Ga2Hg2Se3Te (space group P3m1), Cd on the Hg site (1-fold site), doped with 25% cadmium by PBE+D3(BJ) → unit-cell edge length a 3.762 angstrom, c-axis length 16.88 angstrom, d_avg (doped site to nearest atom) 2.563 angstrom, volume change per atom -0.173 %
MgO3Zn2 (space group Cm), neutral interstitial O, 36-site supercell by PBEsol → computed widest DOS gap near the Fermi level EF 1.543 eV, computed gap between the highest occupied and lowest unoccupied levels 1.543 eV; vs measured: MgO3Zn2 (alloy, P63mc): band gap 3.99 eV (film, optical transmission)
Sb6Se2Te7 (space group C2/m) by r2SCAN+D3(BJ) → mean atomic volume 31.6 Å^3/atom
3R-WS2 (space group R3m) by r2SCAN → computed bandgap 1.01 eV; vs measured: optical gap 2.07 eV (3R)
HfTe8W (110) surface (space group P422), film thickness 14.0 Å by PBE → surface energy γ 0.14 J/m^2
GaLi2Rh (110) surface (space group F-43m), film thickness 6.3 Å by PBE (remark: doubtful) → density of electronic states g(E) within roughly 0.2 eV on either side of the Fermi level 0.221 states/eV per atom
Hg2Na (space group P6/mmm) by LDA → density of electronic states g(E) within roughly 0.2 eV on either side of the Fermi level 0.340 states/eV per atom, average vF 9.506 10⁵ m/s
cubic O3SrTi (space group Pm-3m) by LDA → average high-frequency dielectric constant 6.371, directionally averaged long-wavelength refractive index 2.524, extraordinary minus ordinary refractive index 0.000; vs measured: electronic permittivity 6.1 (refractive index squared), refractive index 2.49 (average index); O3SrTi (phase not stated): size of the birefringence 0.001 (single crystal, 99% 18O-substituted, ferroelectric, approximate low-temperature maximum, zero field, rotating analyzer)
CHf2N2Zr (space group P3m1) by r2SCAN → density of electronic states g(E) within roughly 0.4 eV on either side of the Fermi level 0.272 states/eV per atom
Se6Ti2Zr, nanosheet by r2SCAN (remark: doubtful: the cell and its end members may not have kept one structure) → enthalpy of mixing from the two-dimensional end members TiSe2 and ZrSe2 of the same structure type 16.46 meV per atom
AsIn2Sb (space group P-4m2) by PBEsol (remark: doubtful: the k-mesh, or the interpolation on it, may be too coarse) → polycrystalline shear modulus in the Voigt-Reuss-Hill approximation 18.60 GPa, Hill Young's modulus EH 49.47 GPa, VRH Poisson's ratio 0.330, polycrystalline longitudinal elastic wave velocity vl 3.606 km s⁻¹, polycrystalline shear wave velocity 1.816 km s⁻¹, ΘD (elastic) 192.2 K
BiLi (110) surface (space group P4/mmm), film thickness 4.7 Å by PBEsol (remark: doubtful) → surface energy γ 0.46 J/m^2